Calculated properties

Q: What does PBEsol give for Zr$_{2}$NiPb (space group P2$_{1}$/m) (in the Zr$_{2}$NiGe lattice) (remark: without LO-TO splitting)?
A: The highest zone-center phonon is 264 cm-1.

Q: What does PBEsol give for Rb2KTlBr4 (space group P2/m) (remark: without LO-TO splitting)?
A: The highest zone-center phonon is 117 cm-1.

Task: estimate the PET-MAD-S 1.6 (machine-learned potential) result for Sr2IrZn (space group Amm2) (remark: without LO-TO splitting).
Answer: highest zone-center phonon 204 cm-1

Task: estimate the r2SCAN result for CoAl$_{4}$ (space group R$\bar{3}$m) (remark: without LO-TO splitting).
Answer: highest zone-center phonon 353 cm-1

Task: estimate the PBEsol result for Ti$_{2}$ZrVGe$_{2}$ (space group P$\bar{4}$m2) ((001) plane strained biaxially by -0.5%) (remark: without LO-TO splitting).
Answer: highest zone-center phonon 324 cm-1

Q: What does PBEsol+D3 give for zinc blende cadmium(II) telluride (space group F$\bar{4}$3m) (-0.8% [110] uniaxial strain) (remark: without LO-TO splitting)?
A: The highest zone-center phonon is 158 cm-1.
Measurements on unstrained CdTe (F-43m) find a highest zone-centre phonon of 141 cm⁻¹ (Raman scattering).

Task: estimate the PBEsol result for SnGe (space group C2/m) (pressurized to 8 GPa) (remark: without LO-TO splitting).
Answer: highest zone-center phonon 307 cm-1

Q: What does r2SCAN give for Li$_{3}$Cl$_{2}$At (space group Imm2) (+2.4% biaxial strain in (001), no Poisson relaxation) (remark: without LO-TO splitting)?
A: The highest zone-center phonon is 352 cm-1.

Q: What does SevenNet-l3i5 (machine-learned potential) give for LiSr$_{2}$NSe (space group P4/mmm) (remark: without LO-TO splitting)?
A: The highest zone-center phonon is 501 cm-1.

Q: What does MACE-MPA-0 (machine-learned potential) give for W$_{6}$RhNi (space group Pm$\bar{3}$) (remark: without LO-TO splitting)?
A: The highest zone-center phonon is 158 cm-1.

Task: estimate the PET-MAD-S 1.6 (machine-learned potential) result for CsScSeTe (space group R3m) (remark: without LO-TO splitting).
Answer: highest zone-center phonon 260 cm-1

Task: estimate the GFN1-xTB (tight binding) result for dhcp palladium (space group P6$_{3}$/mmc) (remark: without LO-TO splitting).
Answer: highest zone-center phonon 186 cm-1

Task: estimate the PET-MAD-S 1.6 (machine-learned potential) result for NaScIn2Cl6 (space group R3) (remark: without LO-TO splitting).
Answer: highest zone-center phonon 289 cm-1

Task: estimate the PET-OMat-S (machine-learned potential) result for TiCoGe (space group P-62m) (+2.4% biaxial strain in the (0001) plane) (remark: without LO-TO splitting).
Answer: highest zone-center phonon 291 cm-1

Task: estimate the PET-OMat-S (machine-learned potential) result for NaHgSb (space group P4/nmm) (remark: without LO-TO splitting).
Answer: highest zone-center phonon 145 cm-1

Task: estimate the r2SCAN result for VRuCo$_{2}$ (space group P4/mmm) (remark: without LO-TO splitting).
Answer: highest zone-center phonon 247 cm-1